Within rev-vdW-DF2, SnGeBi4Te8 [C2/m] is found to have a calculated Eg^dir of 0.401 eV.
Within DFT-PBEsol, a (11-20)-oriented surface of ordered Mg0.5Zn0.5O [R-3m] (film thickness 4.5 Å) is found to have a calculated Eg^dir of 0.338 eV. In the lab, Mg0.5Zn0.5O (alloy, P63mc) shows a band gap of 4.5 eV (film).
Within DFT-PBEsol, ordered In0.4Ga0.4Al0.2P [R3m] is found to have a calculated Eg^dir of 0.748 eV.
The (001) surface of rock-salt RbF [Fm-3m] (14.4 Å film) was studied in HSE06@PBE, where its calculated Eg^dir equals 6.876 eV. When bulk RbF (NaCl structure, Fm-3m) is measured, the band gap is 10.3 eV.
Within DFT-PBE, a (010)-oriented surface of ordered MgSe0.25Te0.75 [Cm] (film thickness 6.8 Å) is found to have a calculated Eg^dir of 2.580 eV.
Within HSE06@PBE, indium monochloride [Cmcm] is found to have a calculated Eg^dir of 1.815 eV.
Within HSE06@PBE, SnGe2SeTe2 [P3m1] is found to have a calculated Eg^dir of 0.421 eV.
Within HSE06@PBE, a (10-10)-oriented surface of Al5GaN6 (aluminum gallium nitride) [P31m] (film thickness 14.1 Å) is found to have a calculated Eg^dir of 4.239 eV.
Within optB88-vdW, a sheet of BiSbBr6 [R3] (2 layers) is found to have a calculated Eg^dir of 2.477 eV.
A (100)-oriented surface of Rb2SiBrI5 [I4mm] (film thickness 15.8 Å) was studied in DFT-r2SCAN, where its calculated Eg^dir equals 0.710 eV.
Within WC, a (110)-oriented surface of SC16 gallium(III) arsenide (film thickness 7.3 Å) (remark: doubtful: the cells may differ in a second way, such as a distortion that only some of them made, so their differences needn't come from the stated change) is found to have a calculated Eg^dir of 0.695 eV. Measurements on bulk GaAs (sphalerite, F-43m) find a band gap of 1.42 eV (298 K).
A (100)-oriented surface of RuSeTe [Pmn21] (film thickness 9.8 Å) was studied in DFT-HSE06 (remark: doubtful: the step to a band edge, which was taken from another method's bands, may not hold here), where its calculated Eg^dir equals 0.895 eV.
A (110)-oriented surface of B1 zinc(II) oxide (film thickness 15.1 Å) was studied in DFT-HSE06, where its calculated Eg^dir equals 1.713 eV. Experiment gives bulk ZnO (wurtzite, P63mc) a band gap of 3.37 eV (bulk).
The (100) surface of SnO2 [I-4] (10.0 Å film) was studied in DFT-PBE, where its calculated Eg^dir equals 1.850 eV. In experiments on SnO2 (P42/mnm), the band gap is 3.5 eV (n-type electrode).
A (10-10)-cut slab of cadmium(II) oxide (slab thickness of about 12 Å) was studied in HSE06@PBE, where its calculated Eg^dir equals 1.049 eV.
Within r2SCAN+rVV10, a two-dimensional structure of GeSb2S2Te2 [R3m] (thickness 1 layer) is found to have a calculated Eg^dir of 1.078 eV.
Within PBEsol+D3(BJ), a (110)-oriented surface of zinc-blende cadmium(II) selenide [F-43m] (film thickness 17.2 Å) is found to have a calculated Eg^dir of 0.951 eV. Experimentally, bulk CdSe (sphalerite, F-43m) has a band gap of 1.7 eV (300 K, direct).
A two-dimensional structure of ordered Sn0.5Ge0.5S0.5Se1.5 [Cm] (thickness 1 layer) was studied in HSE06@PBE, where its calculated Eg^dir equals 1.048 eV.
Within GLLB-SC, rock-salt magnesium selenide [Fm-3m] is found to have a calculated Eg^dir of 4.621 eV. In the lab, MgSe (zinc blende, F-43m) shows a band gap of 4.05 eV (300 K).
Within DFT (LDA), a (11-20)-oriented surface of ordered Mg0.75Zn0.25O [R-3m] (film thickness 7.5 Å) is found to have a calculated Eg^dir of 1.192 eV.
A two-dimensional structure of Ge2CO2 [I-4m2] (thickness 1 layer) was studied in LAK, where its calculated Eg^dir equals 2.399 eV.
Within PBEsol+D3(BJ), a (11-20)-oriented surface of ordered Mg0.2Cd0.6Zn0.2Te [R3m] (film thickness 4.5 Å) is found to have a calculated Eg^dir of 2.490 eV.
The (11-20) surface of Mg2SSe [P3m1] (10.4 Å film) was studied in HSE06@PBE, where its calculated Eg^dir equals 3.927 eV.
ordered Ga0.4Al0.6Sb0.8As0.2 [R3m] was studied in DFT-PBE (remark: doubtful: the gap is so narrow that the bands may be crossed or inverted), where its calculated Eg^dir equals 0.034 eV.